Simulation summary

2×2-reconstructed InP(001) covered with adsorbed hydrogen, reaction Si2H6(g) + H* → SiH3* + SiH4(g) (exchange with a surface group; the molecule's Si atom bonds to the surface group's H atom, and the rest of the molecule stays on the surface) at a surface P atom, one H on each dimer, 1.39 nm² cell
functional: rev-vdW-DF2//r²SCAN+rVV10
remark: not checked against measurements
adsorption energy before reaction (negative if bound): -0.47 eV
reaction energy (from the separated reactants to the separated products): -0.08 eV
reaction energy (from the separated reactants to the adsorbed products, before desorption): -0.17 eV
desorption energy of the gaseous product: 0.09 eV

reaction intermediate for Sn–O bond cleavage by HF2⁻ in the SnO2 cluster model Sn(OH)3-OSn(OH)3 in aqueous solution, no further explicit waters, etchant at 1 mol/L, a path on which the metal first binds the new group; at this point: with the bond whole and a new group other than water on the metal
functional: B3LYP-D4/C-PCM
Sn-O distance (bond to the leaving group): 1.993 Å
Sn-F distance (new bond): 2.030 Å
angle between the new bond and the bond to the leaving group: 90 degrees

a C dangling bond (backed by three Si) near the interface of SiO2 on the polar faces of 4H-SiC (model 3), 0.9 Å into the 4H-SiC from interface 2, the C face, (000-1), of 4H-SiC against SiO2
functional: DFT (r2SCAN)
remark: one site in one model; shallow levels aren't counted
stable charge with the Fermi level at the VBM of 4H-SiC: 0.00 e
stable charge with the Fermi level at the CBM of 4H-SiC: -1 e

Rh(Mn) Σ11 (113)/[1-10] symmetric tilt grain boundary, fcc Rh host with Mn at the boundary, 0.84 nm² per solute atom
functional: DFT (r2SCAN)
remark: not checked against measurements
free-surface segregation energy from a substitutional site in bulk Rh (negative if bound) (solute at its most stable site on either fracture surface): -0.36 eV

one Al atom on free-standing monolayer 1H-MoS2 with a 21.8° tilt boundary of pentagons and heptagons, with Mo-Mo bonds
functional: r²SCAN+rVV10
remark: not checked against measurements; the top is a crossing of two electronic states; assumes that the spin changes freely; leaving the opening costs more
barrier to pass through the sheet from its deepest site: 0.46 eV

In-Ga-Zn oxide (amorphous, 3:1:2 metal atomic ratio), O atom (bonded to 2 In and 1 Ga; 1.80 Å from the defect) at interstitial H (charge +1; as a hydroxyl; nearest metals Zn at 2.4 Å, In at 2.5 Å, In at 2.7 Å, Ga at 3.0 Å and In at 3.0 Å)
functional: HSE06 on r²SCAN geometries
remark: such values missed their lab check; a learned potential made the glass
quadrupole coupling C_Q of ¹⁷O: 4.20 MHz

gaseous P2, name: diphosphorus
functional: binary-encounter-Bethe (BEB) theory on Hartree-Fock orbitals with an ωB97M-V threshold
remark: not checked against measurements
total electron-impact ionization cross section at 100 eV: 6.64 Å²
total electron-impact ionization cross section at 200 eV: 4.78 Å²
total electron-impact ionization cross section at 500 eV: 2.60 Å²
total electron-impact ionization cross section at 1000 eV: 1.53 Å²

free-standing brookite TiO2 nanosheet with (001) faces and 6 cation layers, indexed with a = 9.2 Å, b = 5.4 Å, c = 5.1 Å, coverage of 1 NH3 per 50 Å² on each surface
functional: one-shot HSE06 on r²SCAN+rVV10 orbitals and geometries
remark: not checked against measurements; sensitive to the arrangement of H; one-shot gaps come out too wide in this compound; the k-mesh can miss a band edge
electron affinity (mean of both faces): 2.83 eV
theoretical band gap (counting any surface states): 4.1 eV

zinc-blende GeSi (F-43m), In on Ge's site
functional: r²SCAN with HSE06 band edges
remark: this method missed its lab check
transition level above valence band (0/-1): 0.14 eV
transition level below conduction band (0/-1): 0.95 eV

gaseous GeHI2, name: diiodogermyl radical
functional: ωB97M-V//ωB97X-D3(BJ)
remark: not checked against measurements
vertical ionization energy: 8.39 eV
adiabatic ionization energy: 7.63 eV
adiabatic electron affinity: 3.27 eV

amorphous In-Ga-Zn oxide (In:Ga:Zn = 4:1:1), In atom (bonded to 5 O and 1 H; to 5 O without the defect; 1.91 Å from the defect) at interstitial H (charge -1; as H on metal; nearest metals In at 1.8 Å, In at 1.9 Å, Zn at 3.1 Å, In at 3.3 Å and Ga at 3.3 Å)
functional: DFT (r2SCAN)
remark: not checked against measurements; a learned potential made the glass; usually not the lowest form at this charge; without the cell's charged background, about 0.2 eV higher per unit of positive charge; with the core hole its sign may differ
initial-state In 1s binding-energy shift (relative to its element's mean in the defect-free film): -0.36 eV
initial-state In 1s binding-energy shift (relative to the same atom without the defect): -0.18 eV

CoCp2 adsorbed on bare cubic TaN(100), distorted, coverage 0.65 per nm², intact
functional: vdW-DF2
remark: the same calculation in r2SCAN+rVV10 missed its lab check; partly dissociated, with a bond stretched by over 18%; the thin slab distorts; the surface is metastable, as it has a lower form
adsorption energy (negative if bound): -1.53 eV

threefold-coordinated Si atom bonded to two Si and one O, close to the interface of HfO2/SiO2 on Si(001), 0.6 Å into the Si from interface 1, the upper (001) face of Si against SiO2, total charge 0, reaction: Si-H + NH3 → Si-NH2 + H2
functional: HSE06 + transition-state theory with a kT/h prefactor
remark: one path at one site in one model; not checked against measurements
log10 of the zero-point-corrected forward rate per second (at 125 °C): -4.1
log10 of the zero-point-corrected forward rate per second (at 400 °C): 3.1
log10 of the zero-point-corrected reverse rate per second (at 125 °C): -6.1
log10 of the zero-point-corrected reverse rate per second (at 400 °C): 1.9

a-Ga2O3, Ga atom (bonded to 5 O at 1.88 to 2.01 Å) (the highest in coupling of 3 such), no defects, quench #3
functional: HSE06 on r²SCAN geometries
remark: such values missed their lab check; a learned potential made the glass
quadrupole coupling C_Q of ⁷¹Ga: 19.3 MHz

ZrO2 in the tetragonal P42/nmc phase with 3.12% lanthanum and 3.12% niobium substitution on the cation sublattice, σ = 0, single SQS configuration, Zr30LaNbO64
functional: DFT (PBEsol)
remark: not checked against measurements
mean optical permittivity: 5.60

amorphous Si3N4 with 4.3 NH2 and 4.3 NH per 100 Å² of surface, tetrakis(dimethylamido)molybdenum adsorbed on a full inhibitor layer of acetylacetone (enol) (bound by Hacac + NH2* → C5H7O2* + NH3; 3.4 per nm²), lateral cell area 1.16 nm², under 10 Pa of gas
functional: transition-state theory on r²SCAN+rVV10
remark: not checked against measurements; one patch of a glass that a learned potential made; the slab has a lower form; with estimated vibrations
log10 of the equilibrium fractional coverage by the intact molecule, ignoring reactions (250 °C): -6.9

gaseous RuCp⁻, quintet, anion of: (cyclopentadienyl)ruthenium
functional: ωB97X-D3(BJ)
remark: a ground state's spin is unsure
zero-point energy: 2.222 eV

gaseous PFCl2, name: dichlorofluorophosphine
functional: ωB97M-V//ωB97X-D3(BJ)
remark: not checked against measurements
adiabatic ionization energy: 10.18 eV
adiabatic electron affinity: 1.06 eV
anion vertical detachment energy: 3.57 eV

NH3 adsorbed on amorphous SiO2 with 2.1 OSiMe3 and 2.1 OH per nm², undissociated, 0.69 molecules/nm²
functional: RPA@PBEsol//r²SCAN+rVV10
remark: not checked against measurements; distant slab atoms move, so it may depend on the cell's size; one small patch, and a learned potential made the glass; the surface is metastable, as it has a lower form
adsorption energy (negative if bound): -0.52 eV

antipolar orthorhombic (Pbca) HfO2, clamped to the polar phase's (101) plane at -2% biaxial strain, in its own lowest orientation
functional: DFT (PBEsol)
remark: not checked against measurements
theoretical band gap: 4.3 eV

TiI3 adsorbed on Si-terminated TiSi(210) (axes b < c < a)
functional: detailed balance with unit sticking on r²SCAN+rVV10//rev-vdW-DF2
remark: the same calculation in rev-vdW-DF2 missed its lab check on binding energies
log10 of the desorption rate constant in s⁻¹ (200 °C): -19.9
log10 of the desorption rate constant in s⁻¹ (300 °C): -13.3
log10 of the desorption rate constant in s⁻¹ (400 °C): -8.7

magnesium replacing one silicon atom in the topmost atomic plane of the cobalt/silicon-terminated (100) surface of CoSi
functional: BEEF-vdW on rescaled rev-vdW-DF2 geometries
remark: the same calculation in rev-vdW-DF2 missed its lab check on pure metals; the clean slab may be magnetic
substitution energy (Mg taken from solid Mg, Si returned to solid Si): 0.76 eV

the gas-phase dissociative electron attachment e⁻ + GeH3(iPr) → GeH2(iPr) + H⁻
functional: B2GP-PLYP-D3(BJ)//ωB97X-D3(BJ)
remark: not checked against measurements
thermochemical threshold energy at 0 K: 3.01 eV

cubic intermetallic HgTl (Pm-3m)
functional: DFT (PBEsol)
lattice constant a: 3.750 Å
measured: a = 3.715 Å (diffraction)

low-density amorphous InGaZnO4 (5.24 g/cm³), Ga atom (bonded to 4 O; 3.63 Å from the defect) at interstitial H (charge -1; as H on metal; nearest metals In at 1.8 Å, In at 2.8 Å, Ga at 3.0 Å, Zn at 3.2 Å and In at 3.3 Å)
functional: LAK on r²SCAN geometries
remark: such values missed their lab check; a learned potential made the glass; usually not the lowest form at this charge; includes a lasting rearrangement of the glass
quadrupole coupling C_Q of ⁷¹Ga: -13.8 MHz

Y-doped tetragonal (P42/nmc) Hf0.5Zr0.5O2 with Y on 12.5% of cation sites and compensating vacancies on 3.12% of O sites, +2% biaxial strain relative to the polar phase's (111) plane, lowest-energy orientation for this phase, one Hf14Zr14Y4O62 SQS cell
functional: r²SCAN+rVV10
remark: the tetragonal cell is distorted, and is tetragonal only on average
effective coordination number of O: 3.4
mean bond length of O: 2.164 Å

gas-phase reaction AlH2(OiPr) → AlH2(OH) + propene
functional: transition-state theory on ωB97M-V//PBE0-D3(BJ)
remark: not checked against measurements
log10 of the high-pressure rate constant in s⁻¹ (200 °C): -15.0
log10 of the high-pressure rate constant in s⁻¹ (300 °C): -9.9
log10 of the high-pressure rate constant in s⁻¹ (400 °C): -6.4

In-Ga-Zn oxide (amorphous, 1:1:4 metal atomic ratio), In atom (with a share of the trapped electrons; neighbours O at 2.13, 2.13 and 2.14 Å; nearest metal In at 2.76 Å; 3.46 Å from the defect) at interstitial H (charge -1; as a hydroxyl; nearest metals Zn at 2.4 Å, Zn at 2.4 Å, Ga at 3.1 Å, In at 3.4 Å and Ga at 3.4 Å)
functional: DFT (r2SCAN)
remark: a learned potential made the glass; metals trap two of the electrons, and in HSE06 such forms are almost never as stable as charge +1
gain of s electrons in the atom's sphere (relative to the same atom without the defect): 0.14

gas-phase reaction LaCp3(AsH3) → LaCp3 + AsH3
functional: a collision-limit estimate on PBE0-D3(BJ)
remark: not checked against measurements; at the collision or kT/h limit
log10 of an upper bound on the high-pressure rate constant in s⁻¹ (300 °C): 13.1

polar orthorhombic (Pca21) Hf0.5Zr0.5O2, (001) film at +2% biaxial strain, one quasi-random Hf16Zr16O64 cell
functional: r²SCAN+rVV10
mean Bader charge of Hf: 2.74 e
mean Bader charge of Zr: 2.69 e
mean Bader charge of O: -1.36 e

substrate-free film of 10 cation layers cut parallel to (11-20) from a wurtzite-type AlN crystal (P63mc), with 1 adsorbed HCl per face in a 27 Å² surface unit cell
functional: r²SCAN+rVV10
remark: not checked against measurements
polar displacement in the film's middle as a share of the bulk's (along the bulk's direction): 100 %
polar displacement of the cations relative to the anions in the film's middle (in-plane magnitude): 0.587 Å
polar displacement of the cations relative to the anions in the film's middle (out-of-plane magnitude): 0.000 Å

reaction Sc(acac)3* → Sc(acac)2* + acac* on Sc/Si-terminated ScSi(010) (axes c < a < b), acac: acetylacetonate
functional: optB88-vdW//rev-vdW-DF2
remark: this method puts whole depositions too far uphill; the program warned about an electronic state
reaction energy (each species adsorbed separately): -0.78 eV